compound, space group, system, functional, remark, result, expt.
ordered Nb0.25Ta0.75, Immm, at 8 gigapascals, PET-OMAD-S (machine-learned potential), without LO-TO splitting, highest phonon wavenumber at q = 0 (without LO–TO splitting) 196 1/cm, -
PbCl4, I-42m, at 3 gigapascals, HSE06+D3, -, unit-cell parameter a 5.056 Å; unit cell dimension c 10.43 Å; theoretical density 4.348 g/cm³; mean nearest-neighbor separation 2.365 Å; smallest first-neighbour distance of chlorine 2.365 Å; longest Cl–X distance (X = first-shell neighbor) 2.365 Å, -
K2Te, P4/nmm, -, WC, -, atomic volume 40.6 Å3/atom, K2Te (Fm-3m): volume = 45.15 Å³/atom (diffraction)
MgCuPdZn, F-43m, -, WC, -, ΔEf -0.36 eV/atom, -
AcLuS3, Cmcm, -, PET-MAD-S 1.6 (machine-learned potential), -, ΔEf -2.47 eV/atom, -
ordered ZrIn0.5Al0.5, P4/mmm, "biaxial ε∥ = -0.5%, (100) plane", DFT-PBEsol, without LO-TO splitting, highest phonon wavenumber at q = 0 (without LO–TO splitting) 311 1/cm, -
TiSi3C4, P3m1, +2.4% uniaxial deformation along [0001], DFT (r2SCAN), without LO-TO splitting, highest phonon wavenumber at q = 0 (without LO–TO splitting) 839 1/cm, -
BaCuAlSi2, I-4m2, -, LDA (VWN), -, mean density of states in a window of roughly ±0.2 eV centred on EF 0.230 states/eV per atom, -
Cu2CdTiS4, I-42m, -, N12, -, ΔEf -0.64 eV/atom, -
LiHf2N3, P-3m1, -, evGW0@PBEsol, -, computed lowest direct band-gap energy E_dir 3.752 eV, -
zincblende MgTe, -, -, PET-MAD-S 1.6+D3(BJ) (machine-learned potential), without LO-TO splitting, highest phonon wavenumber at q = 0 (without LO–TO splitting) 247 1/cm, "MgTe (phase not stated): zone-centre TO phonon = 235 cm⁻¹ (300 K, Raman spectroscopy)"
HfTaCu, I4mm, -, DFT (r2SCAN), -, atomic volume 17.3 Å3/atom, -
WNi4, I4/m, -, DFT-PBEsol, -, atomic volume 11.3 Å3/atom, volume = 11.67 Å³/atom (diffraction)
ordered Ga0.5Al0.5As0.5Sb0.5, R3m, +4.5% [11-20]/[0001] shear strain, DFT (r2SCAN), -, mean nearest-neighbor separation 2.519 Å; smallest first-neighbour distance of antimony 2.588 Å; longest Sb–X distance (X = first-shell neighbor) 2.671 Å, -
MoCuAl2, P4/mmm, -, DFT (r2SCAN), -, mean density of states in a window of roughly ±0.2 eV centred on EF 0.338 states/eV per atom; Fermi-surface average of vF 5.295 10⁵ m/s; spin polarization near the Fermi level 36.71 %; maximum spin magnetic moment on a single atom 0.545 Bohr magnetons; orientationally averaged unscreened plasma frequency 4.918 eV; in-plane Drude plasma frequency 4.701 eV, -
Mg2Pd2Sn, Immm, -, HISS, without LO-TO splitting, highest phonon wavenumber at q = 0 (without LO–TO splitting) 294 1/cm, -
SrCO3, R3m, +1% uniaxial deformation along [1-100], BEEF-vdW, -, E_strained − E_unstrained 0.364 meV per atom; uniaxial stress σ (positive in tension) 1.002 GPa, -
AuAg3In2, Amm2, -, DFT (r2SCAN), -, unit-cell parameter a 4.295 Å; cell parameter along the b axis 4.271 Å; unit cell dimension c 12.40 Å; theoretical density 10.96 g/cm³; mean nearest-neighbor separation 2.907 Å, -
Ti3W2, R-3m, -, LAK, -, ΔEf 0.03 eV/atom, -
Mg2AuAg, P4/mmm, -, PET-OMAD-S (machine-learned potential), -, minimum optical phonon frequency ω_min at the Γ point (imaginary modes negative) 50.51 1/cm, -
ordered In0.5Al0.5P0.5As0.5, R3m, -, hybrid DFT (HSE06), -, ΔEf -0.48 eV/atom, -
LaNi2Si, Pmmn, -, SOGGA, without LO-TO splitting, highest phonon wavenumber at q = 0 (without LO–TO splitting) 395 1/cm, -
AgCuGa2Te3S, Cm, "biaxial ε∥ = -1.5%, (001) plane", hybrid DFT (HSE06), -, computed electronic band gap 0.68 eV, -
V2AlC MAX phase, P63/mmc, "-3% [11-20] uniaxial strain, lateral dimensions fixed", DFT-PBEsol, -, minimum optical phonon frequency ω_min at the Γ point (imaginary modes negative) 113.4 1/cm, -
Cu3ZnGa2, P4/mmm, -, DFT-PBEsol, without LO-TO splitting, highest phonon wavenumber at q = 0 (without LO–TO splitting) 196 1/cm, -
Ta7Pt, I4/mmm, -, DFT-PBEsol, -, mean density of states in a window of roughly ±0.2 eV centred on EF 0.677 states/eV per atom, -
MgSc2Ni, P4/mmm, -, HSE03+SOC, -, computed electronic band gap 0.00 eV, -
CsLaS2, P63/mmc, cell parameters taken from CsTbS2, DFT-PBEsol, -, minimum optical phonon frequency ω_min at the Γ point (imaginary modes negative) 45.28 1/cm, -
MgZrAuAg, F-43m, -, DFT (r2SCAN), -, unit-cell parameter a 6.695 Å; theoretical density 9.305 g/cm³; mean nearest-neighbor separation 2.899 Å, -
CsK2Cu3As2, R-3m, at 4 gigapascals, DFT-PBEsol, without LO-TO splitting, highest phonon wavenumber at q = 0 (without LO–TO splitting) 317 1/cm, -
FeSi-type PtAl, -, -, hybrid DFT (HSE06), doubtful: it includes the strain energy of another functional's geometry, ΔEf -1.24 eV/atom, "formation enthalpy = -47.95 kcal/mol, or -1.04 eV/atom (298 K)"
Pt2AgCu5, I4/mmm, -, vdW-DF-cx, doubtful: it includes the strain energy of another functional's geometry, ΔEf -0.07 eV/atom, -